Task: estimate the HSE06 result for BaSr3Sc2Ga2O10 in P21.
Answer: lattice thermal conductivity along a at 300 K by the Boltzmann equation in HSE06 2.52 W/(m K), lattice thermal conductivity along b at 300 K by the Boltzmann equation in HSE06 2.59 W/(m K), lattice thermal conductivity along c at 300 K by the Boltzmann equation in HSE06 2.08 W/(m K), free path beyond which half of the heat is carried at 300 K by the Boltzmann equation in HSE06 31.4 nm, mean lattice thermal conductivity with one isotope of each element at 300 K by the Boltzmann equation in HSE06 2.40 W/(m K) and share of the heat-carrying phonons' scattering that is by four-phonon collisions at 300 K by the Boltzmann equation in HSE06 9.2 %

Q: What does HSE06 give for Mg$_{3}$V$_{2}$O$_{8}$ (magnesium orthovanadate) in #166?
A: The lattice thermal conductivity along a at 300 K by the Boltzmann equation in HSE06 is 6.52 W/(m K), the lattice thermal conductivity along b at 300 K by the Boltzmann equation in HSE06 is 6.52 W/(m K), the lattice thermal conductivity along c at 300 K by the Boltzmann equation in HSE06 is 8.38 W/(m K), the free path beyond which half of the heat is carried at 300 K by the Boltzmann equation in HSE06 is 25.5 nm, the mean lattice thermal conductivity with one isotope of each element at 300 K by the Boltzmann equation in HSE06 is 7.19 W/(m K) and the share of the heat-carrying phonons' scattering that is by four-phonon collisions at 300 K by the Boltzmann equation in HSE06 is 5.6 %.

Task: estimate the HSE06 result for FeO$_{8}$SbSn$_{2}$ in #3 (remark: without scattering by spins).
Answer: lattice thermal conductivity along a at 300 K by the Boltzmann equation in HSE06 19.19 W/(m K), lattice thermal conductivity along b at 300 K by the Boltzmann equation in HSE06 15.86 W/(m K), lattice thermal conductivity along c at 300 K by the Boltzmann equation in HSE06 20.08 W/(m K), mean lattice thermal conductivity with one isotope of each element at 300 K by the Boltzmann equation in HSE06 18.70 W/(m K) and lattice thermal conductivity in its best direction at 300 K by the Boltzmann equation in HSE06 20.09 W/(m K)

Task: estimate the HSE06 result for CrFeO$_{3}$ in #33 (remark: without scattering by spins).
Answer: lattice thermal conductivity along a at 300 K by the Boltzmann equation in HSE06 13.11 W/(m K), lattice thermal conductivity along b at 300 K by the Boltzmann equation in HSE06 11.03 W/(m K), lattice thermal conductivity along c at 300 K by the Boltzmann equation in HSE06 7.21 W/(m K), mean lattice thermal conductivity with one isotope of each element at 300 K by the Boltzmann equation in HSE06 10.56 W/(m K) and lattice thermal conductivity in its best direction at 300 K by the Boltzmann equation in HSE06 13.11 W/(m K)

Task: estimate the HSE06 result for Bi$_{2}$CoMnO$_{6}$ in #15 (remark: without scattering by spins).
Answer: lattice thermal conductivity along a at 300 K by the Boltzmann equation in HSE06 2.38 W/(m K), lattice thermal conductivity along b at 300 K by the Boltzmann equation in HSE06 2.17 W/(m K), lattice thermal conductivity along c at 300 K by the Boltzmann equation in HSE06 2.56 W/(m K), mean lattice thermal conductivity with one isotope of each element at 300 K by the Boltzmann equation in HSE06 2.37 W/(m K) and lattice thermal conductivity in its best direction at 300 K by the Boltzmann equation in HSE06 2.56 W/(m K)

Task: estimate the HSE06 result for PtSSi in #61.
Answer: lattice thermal conductivity along a at 300 K by the Boltzmann equation in HSE06 38.83 W/(m K), lattice thermal conductivity along b at 300 K by the Boltzmann equation in HSE06 44.19 W/(m K), lattice thermal conductivity along c at 300 K by the Boltzmann equation in HSE06 21.10 W/(m K), free path beyond which half of the heat is carried at 300 K by the Boltzmann equation in HSE06 222.2 nm, mean lattice thermal conductivity with one isotope of each element at 300 K by the Boltzmann equation in HSE06 35.59 W/(m K) and share of the heat-carrying phonons' scattering that is by four-phonon collisions at 300 K by the Boltzmann equation in HSE06 3.1 %

Q: What does HSE06 give for ordered In$_{0.25}$Ga$_{0.75}$As in #31?
A: The lattice thermal conductivity along a at 300 K by the Boltzmann equation in HSE06 is 20.17 W/(m K), the lattice thermal conductivity along b at 300 K by the Boltzmann equation in HSE06 is 19.22 W/(m K), the lattice thermal conductivity along c at 300 K by the Boltzmann equation in HSE06 is 20.08 W/(m K), the free path beyond which half of the heat is carried at 300 K by the Boltzmann equation in HSE06 is 281.2 nm, the mean lattice thermal conductivity with one isotope of each element at 300 K by the Boltzmann equation in HSE06 is 19.99 W/(m K) and the share of the heat-carrying phonons' scattering that is by four-phonon collisions at 300 K by the Boltzmann equation in HSE06 is 8.6 %.

Q: What does HSE06 give for LaZnAlP2O in P63mc?
A: The lattice thermal conductivity along a at 300 K by the Boltzmann equation in HSE06 is 10.86 W/(m K), the lattice thermal conductivity along b at 300 K by the Boltzmann equation in HSE06 is 10.86 W/(m K), the lattice thermal conductivity along c at 300 K by the Boltzmann equation in HSE06 is 6.52 W/(m K), the free path beyond which half of the heat is carried at 300 K by the Boltzmann equation in HSE06 is 97.0 nm, the mean lattice thermal conductivity with one isotope of each element at 300 K by the Boltzmann equation in HSE06 is 9.53 W/(m K) and the share of the heat-carrying phonons' scattering that is by four-phonon collisions at 300 K by the Boltzmann equation in HSE06 is 5.4 %.

Task: estimate the HSE06 result for CuGeP$_{3}$Si in #8.
Answer: lattice thermal conductivity along a at 300 K by the Boltzmann equation in HSE06 23.64 W/(m K), lattice thermal conductivity along b at 300 K by the Boltzmann equation in HSE06 33.13 W/(m K), lattice thermal conductivity along c at 300 K by the Boltzmann equation in HSE06 20.72 W/(m K), free path beyond which half of the heat is carried at 300 K by the Boltzmann equation in HSE06 382.2 nm, mean lattice thermal conductivity with one isotope of each element at 300 K by the Boltzmann equation in HSE06 26.72 W/(m K) and share of the heat-carrying phonons' scattering that is by four-phonon collisions at 300 K by the Boltzmann equation in HSE06 7.0 %

Q: What does HSE06 give for AlO$_{6}$ScTe in #150?
A: The lattice thermal conductivity along a at 300 K by the Boltzmann equation in HSE06 is 10.07 W/(m K), the lattice thermal conductivity along b at 300 K by the Boltzmann equation in HSE06 is 10.07 W/(m K), the lattice thermal conductivity along c at 300 K by the Boltzmann equation in HSE06 is 10.79 W/(m K), the free path beyond which half of the heat is carried at 300 K by the Boltzmann equation in HSE06 is 65.0 nm, the mean lattice thermal conductivity with one isotope of each element at 300 K by the Boltzmann equation in HSE06 is 10.46 W/(m K) and the share of the heat-carrying phonons' scattering that is by four-phonon collisions at 300 K by the Boltzmann equation in HSE06 is 1.7 %.

Task: estimate the HSE06 result for Gd2S3-type Y2O3 in Pnma.
Answer: lattice thermal conductivity along a at 300 K by the Boltzmann equation in HSE06 2.84 W/(m K), lattice thermal conductivity along b at 300 K by the Boltzmann equation in HSE06 4.28 W/(m K), lattice thermal conductivity along c at 300 K by the Boltzmann equation in HSE06 1.62 W/(m K), free path beyond which half of the heat is carried at 300 K by the Boltzmann equation in HSE06 4.0 nm, mean lattice thermal conductivity with one isotope of each element at 300 K by the Boltzmann equation in HSE06 2.92 W/(m K) and share of the heat-carrying phonons' scattering that is by four-phonon collisions at 300 K by the Boltzmann equation in HSE06 23.6 %
Experiment gives Y2O3 (Ia-3) a thermal conductivity of 12.8 W/(m K) (295 K) and a thermal conductivity of 14 W/(m K) (293 K).

Q: What does HSE06 give for Y$_{2}$(CN$_{2}$)$_{3}$ (yttrium cyanamide) in #12?
A: The lattice thermal conductivity along a at 300 K by the Boltzmann equation in HSE06 is 6.27 W/(m K), the lattice thermal conductivity along b at 300 K by the Boltzmann equation in HSE06 is 7.26 W/(m K), the lattice thermal conductivity along c at 300 K by the Boltzmann equation in HSE06 is 12.31 W/(m K), the free path beyond which half of the heat is carried at 300 K by the Boltzmann equation in HSE06 is 34.0 nm, the mean lattice thermal conductivity with one isotope of each element at 300 K by the Boltzmann equation in HSE06 is 8.67 W/(m K) and the share of the heat-carrying phonons' scattering that is by four-phonon collisions at 300 K by the Boltzmann equation in HSE06 is 10.4 %.

Task: estimate the HSE06 result for NbO$_{5}$Sb in #12.
Answer: lattice thermal conductivity along a at 300 K by the Boltzmann equation in HSE06 11.46 W/(m K), lattice thermal conductivity along b at 300 K by the Boltzmann equation in HSE06 26.58 W/(m K), lattice thermal conductivity along c at 300 K by the Boltzmann equation in HSE06 9.15 W/(m K), free path beyond which half of the heat is carried at 300 K by the Boltzmann equation in HSE06 37.1 nm, mean lattice thermal conductivity with one isotope of each element at 300 K by the Boltzmann equation in HSE06 15.78 W/(m K) and share of the heat-carrying phonons' scattering that is by four-phonon collisions at 300 K by the Boltzmann equation in HSE06 8.0 %

Task: estimate the HSE06 result for Bi$_{2}$Ti$_{4}$O$_{11}$ (bismuth tetratitanate) in #15.
Answer: lattice thermal conductivity along a at 300 K by the Boltzmann equation in HSE06 2.69 W/(m K), lattice thermal conductivity along b at 300 K by the Boltzmann equation in HSE06 3.24 W/(m K), lattice thermal conductivity along c at 300 K by the Boltzmann equation in HSE06 2.40 W/(m K), free path beyond which half of the heat is carried at 300 K by the Boltzmann equation in HSE06 7.0 nm, mean lattice thermal conductivity with one isotope of each element at 300 K by the Boltzmann equation in HSE06 2.78 W/(m K) and share of the heat-carrying phonons' scattering that is by four-phonon collisions at 300 K by the Boltzmann equation in HSE06 9.0 %

Task: estimate the HSE06 result for monoclinic gallium sesquioxide.
Answer: lattice thermal conductivity along a at 300 K by the Boltzmann equation in HSE06 12.56 W/(m K), lattice thermal conductivity along b at 300 K by the Boltzmann equation in HSE06 20.67 W/(m K), lattice thermal conductivity along c at 300 K by the Boltzmann equation in HSE06 15.57 W/(m K), free path beyond which half of the heat is carried at 300 K by the Boltzmann equation in HSE06 67.4 nm, mean lattice thermal conductivity with one isotope of each element at 300 K by the Boltzmann equation in HSE06 16.49 W/(m K) and share of the heat-carrying phonons' scattering that is by four-phonon collisions at 300 K by the Boltzmann equation in HSE06 6.0 %
When it is measured, the thermal conductivity is 21 W/(m K) (β) and the thermal conductivity is 0.2 W/(cm K) (β).

Task: estimate the HSE06 result for BiO$_{7}$Sr$_{4}$ in #4 (remark: without scattering by spins).
Answer: lattice thermal conductivity along a at 300 K by the Boltzmann equation in HSE06 1.80 W/(m K), lattice thermal conductivity along b at 300 K by the Boltzmann equation in HSE06 1.50 W/(m K), lattice thermal conductivity along c at 300 K by the Boltzmann equation in HSE06 1.74 W/(m K), mean lattice thermal conductivity with one isotope of each element at 300 K by the Boltzmann equation in HSE06 1.67 W/(m K) and lattice thermal conductivity in its best direction at 300 K by the Boltzmann equation in HSE06 1.82 W/(m K)

Q: What does HSE06 give for BiCs$_{2}$Sb in #14?
A: The lattice thermal conductivity along a at 300 K by the Boltzmann equation in HSE06 is 0.25 W/(m K), the lattice thermal conductivity along b at 300 K by the Boltzmann equation in HSE06 is 0.40 W/(m K), the lattice thermal conductivity along c at 300 K by the Boltzmann equation in HSE06 is 0.25 W/(m K), the free path beyond which half of the heat is carried at 300 K by the Boltzmann equation in HSE06 is 9.7 nm, the mean lattice thermal conductivity with one isotope of each element at 300 K by the Boltzmann equation in HSE06 is 0.29 W/(m K) and the share of the heat-carrying phonons' scattering that is by four-phonon collisions at 300 K by the Boltzmann equation in HSE06 is 13.5 %.

Q: What does HSE06 give for Mg$_{2}$O$_{8}$V$_{2}$Zn in #64?
A: The lattice thermal conductivity along a at 300 K by the Boltzmann equation in HSE06 is 3.09 W/(m K), the lattice thermal conductivity along b at 300 K by the Boltzmann equation in HSE06 is 3.55 W/(m K), the lattice thermal conductivity along c at 300 K by the Boltzmann equation in HSE06 is 3.65 W/(m K), the free path beyond which half of the heat is carried at 300 K by the Boltzmann equation in HSE06 is 23.0 nm, the mean lattice thermal conductivity with one isotope of each element at 300 K by the Boltzmann equation in HSE06 is 3.46 W/(m K) and the share of the heat-carrying phonons' scattering that is by four-phonon collisions at 300 K by the Boltzmann equation in HSE06 is 12.5 %.

Q: What does HSE06 give for cubic spinel zinc gallium oxide?
A: The lattice thermal conductivity along a at 300 K by the Boltzmann equation in HSE06 is 23.32 W/(m K), the lattice thermal conductivity along b at 300 K by the Boltzmann equation in HSE06 is 23.32 W/(m K), the lattice thermal conductivity along c at 300 K by the Boltzmann equation in HSE06 is 23.32 W/(m K), the free path beyond which half of the heat is carried at 300 K by the Boltzmann equation in HSE06 is 182.2 nm, the mean lattice thermal conductivity with one isotope of each element at 300 K by the Boltzmann equation in HSE06 is 23.68 W/(m K) and the share of the heat-carrying phonons' scattering that is by four-phonon collisions at 300 K by the Boltzmann equation in HSE06 is 4.2 %.
Experiment gives it a thermal conductivity of 22.13 W/(m K) (spinel, single crystal, 298 K) and a thermal conductivity of 22.9 W/(m K) (single crystal, 295 K, 2-omega method).

Q: What does HSE06 give for Y3ScO6 in R-3?
A: The lattice thermal conductivity along a at 300 K by the Boltzmann equation in HSE06 is 12.59 W/(m K), the lattice thermal conductivity along b at 300 K by the Boltzmann equation in HSE06 is 12.59 W/(m K), the lattice thermal conductivity along c at 300 K by the Boltzmann equation in HSE06 is 11.40 W/(m K), the free path beyond which half of the heat is carried at 300 K by the Boltzmann equation in HSE06 is 93.3 nm, the mean lattice thermal conductivity with one isotope of each element at 300 K by the Boltzmann equation in HSE06 is 12.20 W/(m K) and the share of the heat-carrying phonons' scattering that is by four-phonon collisions at 300 K by the Boltzmann equation in HSE06 is 2.2 %.

Task: estimate the HSE06 result for post-titanite CaGe$_{2}$O$_{5}$.
Answer: lattice thermal conductivity along a at 300 K by the Boltzmann equation in HSE06 7.18 W/(m K), lattice thermal conductivity along b at 300 K by the Boltzmann equation in HSE06 10.87 W/(m K), lattice thermal conductivity along c at 300 K by the Boltzmann equation in HSE06 10.90 W/(m K), free path beyond which half of the heat is carried at 300 K by the Boltzmann equation in HSE06 58.4 nm, mean lattice thermal conductivity with one isotope of each element at 300 K by the Boltzmann equation in HSE06 9.82 W/(m K) and share of the heat-carrying phonons' scattering that is by four-phonon collisions at 300 K by the Boltzmann equation in HSE06 3.6 %

Task: estimate the HSE06 result for LaO$_{12}$Y$_{7}$ in #15.
Answer: lattice thermal conductivity along a at 300 K by the Boltzmann equation in HSE06 7.88 W/(m K), lattice thermal conductivity along b at 300 K by the Boltzmann equation in HSE06 7.83 W/(m K), lattice thermal conductivity along c at 300 K by the Boltzmann equation in HSE06 7.86 W/(m K), free path beyond which half of the heat is carried at 300 K by the Boltzmann equation in HSE06 98.4 nm, mean lattice thermal conductivity with one isotope of each element at 300 K by the Boltzmann equation in HSE06 7.85 W/(m K) and share of the heat-carrying phonons' scattering that is by four-phonon collisions at 300 K by the Boltzmann equation in HSE06 3.0 %

Task: estimate the HSE06 result for MgZnS2 in I-42d.
Answer: lattice thermal conductivity along a at 300 K by the Boltzmann equation in HSE06 14.30 W/(m K), lattice thermal conductivity along b at 300 K by the Boltzmann equation in HSE06 14.30 W/(m K), lattice thermal conductivity along c at 300 K by the Boltzmann equation in HSE06 15.53 W/(m K), free path beyond which half of the heat is carried at 300 K by the Boltzmann equation in HSE06 187.4 nm, mean lattice thermal conductivity with one isotope of each element at 300 K by the Boltzmann equation in HSE06 15.22 W/(m K) and share of the heat-carrying phonons' scattering that is by four-phonon collisions at 300 K by the Boltzmann equation in HSE06 8.4 %

Task: estimate the HSE06 result for GaGd$_{3}$O$_{6}$ in #36 (remark: without scattering by spins).
Answer: lattice thermal conductivity along a at 300 K by the Boltzmann equation in HSE06 4.04 W/(m K), lattice thermal conductivity along b at 300 K by the Boltzmann equation in HSE06 3.16 W/(m K), lattice thermal conductivity along c at 300 K by the Boltzmann equation in HSE06 5.23 W/(m K), mean lattice thermal conductivity with one isotope of each element at 300 K by the Boltzmann equation in HSE06 4.16 W/(m K) and lattice thermal conductivity in its best direction at 300 K by the Boltzmann equation in HSE06 5.23 W/(m K)
When GaGd3O6 (Cmc21) is measured, the thermal conductivity is 3.2 W/(m K) (polycrystal, 98% dense, 295 K, laser flash).

Task: estimate the HSE06 result for MnS$_{2}$Zn in #33 (remark: without scattering by spins).
Answer: lattice thermal conductivity along a at 300 K by the Boltzmann equation in HSE06 21.30 W/(m K), lattice thermal conductivity along b at 300 K by the Boltzmann equation in HSE06 21.67 W/(m K), lattice thermal conductivity along c at 300 K by the Boltzmann equation in HSE06 21.08 W/(m K), mean lattice thermal conductivity with one isotope of each element at 300 K by the Boltzmann equation in HSE06 22.16 W/(m K) and lattice thermal conductivity in its best direction at 300 K by the Boltzmann equation in HSE06 21.67 W/(m K)

Task: estimate the HSE06 result for cotunnite hafnium(IV) oxide.
Answer: lattice thermal conductivity along a at 300 K by the Boltzmann equation in HSE06 7.26 W/(m K), lattice thermal conductivity along b at 300 K by the Boltzmann equation in HSE06 8.17 W/(m K), lattice thermal conductivity along c at 300 K by the Boltzmann equation in HSE06 5.70 W/(m K), free path beyond which half of the heat is carried at 300 K by the Boltzmann equation in HSE06 9.6 nm, mean lattice thermal conductivity with one isotope of each element at 300 K by the Boltzmann equation in HSE06 7.07 W/(m K) and share of the heat-carrying phonons' scattering that is by four-phonon collisions at 300 K by the Boltzmann equation in HSE06 10.1 %
Experiment gives HfO2 (monoclinic, P21/c) a thermal conductivity of 1.14 W/(m K). Experiment gives HfO2 (phase not stated) a thermal conductivity of 1.14 W/(m K) (298 to 698 K).

Task: estimate the HSE06 result for Co$_{4}$GaLiO$_{8}$ in #166.
Answer: lattice thermal conductivity along a at 300 K by the Boltzmann equation in HSE06 60.29 W/(m K), lattice thermal conductivity along b at 300 K by the Boltzmann equation in HSE06 60.29 W/(m K), lattice thermal conductivity along c at 300 K by the Boltzmann equation in HSE06 62.57 W/(m K), free path beyond which half of the heat is carried at 300 K by the Boltzmann equation in HSE06 239.4 nm, mean lattice thermal conductivity with one isotope of each element at 300 K by the Boltzmann equation in HSE06 61.87 W/(m K) and share of the heat-carrying phonons' scattering that is by four-phonon collisions at 300 K by the Boltzmann equation in HSE06 1.6 %

Task: estimate the HSE06 result for O$_{8}$SnW$_{2}$ in #13.
Answer: lattice thermal conductivity along a at 300 K by the Boltzmann equation in HSE06 9.86 W/(m K), lattice thermal conductivity along b at 300 K by the Boltzmann equation in HSE06 7.66 W/(m K), lattice thermal conductivity along c at 300 K by the Boltzmann equation in HSE06 10.22 W/(m K), free path beyond which half of the heat is carried at 300 K by the Boltzmann equation in HSE06 95.0 nm, mean lattice thermal conductivity with one isotope of each element at 300 K by the Boltzmann equation in HSE06 8.95 W/(m K) and share of the heat-carrying phonons' scattering that is by four-phonon collisions at 300 K by the Boltzmann equation in HSE06 3.7 %

Q: What does HSE06 give for ScAlO$_{3}$ (scandium orthoaluminate) in #160?
A: The lattice thermal conductivity along a at 300 K by the Boltzmann equation in HSE06 is 23.00 W/(m K), the lattice thermal conductivity along b at 300 K by the Boltzmann equation in HSE06 is 23.00 W/(m K), the lattice thermal conductivity along c at 300 K by the Boltzmann equation in HSE06 is 19.40 W/(m K), the free path beyond which half of the heat is carried at 300 K by the Boltzmann equation in HSE06 is 51.9 nm, the mean lattice thermal conductivity with one isotope of each element at 300 K by the Boltzmann equation in HSE06 is 21.81 W/(m K) and the share of the heat-carrying phonons' scattering that is by four-phonon collisions at 300 K by the Boltzmann equation in HSE06 is 3.6 %.

Q: What does HSE06 give for MgNiO$_{2}$ in #141 (remark: without scattering by spins)?
A: The lattice thermal conductivity along a at 300 K by the Boltzmann equation in HSE06 is 35.62 W/(m K), the lattice thermal conductivity along b at 300 K by the Boltzmann equation in HSE06 is 35.62 W/(m K), the lattice thermal conductivity along c at 300 K by the Boltzmann equation in HSE06 is 34.53 W/(m K), the mean lattice thermal conductivity with one isotope of each element at 300 K by the Boltzmann equation in HSE06 is 36.17 W/(m K) and the lattice thermal conductivity in its best direction at 300 K by the Boltzmann equation in HSE06 is 35.62 W/(m K).

Task: estimate the HSE06 result for Cu2CdSiTeSe3 in Cm.
Answer: lattice thermal conductivity along a at 300 K by the Boltzmann equation in HSE06 3.24 W/(m K), lattice thermal conductivity along b at 300 K by the Boltzmann equation in HSE06 3.23 W/(m K), lattice thermal conductivity along c at 300 K by the Boltzmann equation in HSE06 2.90 W/(m K), free path beyond which half of the heat is carried at 300 K by the Boltzmann equation in HSE06 131.0 nm, mean lattice thermal conductivity with one isotope of each element at 300 K by the Boltzmann equation in HSE06 3.16 W/(m K) and share of the heat-carrying phonons' scattering that is by four-phonon collisions at 300 K by the Boltzmann equation in HSE06 14.6 %

Task: estimate the HSE06 result for Li6CuB4O10 in P-1 (remark: without scattering by spins).
Answer: lattice thermal conductivity along a at 300 K by the Boltzmann equation in HSE06 3.18 W/(m K), lattice thermal conductivity along b at 300 K by the Boltzmann equation in HSE06 3.27 W/(m K), lattice thermal conductivity along c at 300 K by the Boltzmann equation in HSE06 3.08 W/(m K), mean lattice thermal conductivity with one isotope of each element at 300 K by the Boltzmann equation in HSE06 3.31 W/(m K) and lattice thermal conductivity in its best direction at 300 K by the Boltzmann equation in HSE06 4.15 W/(m K)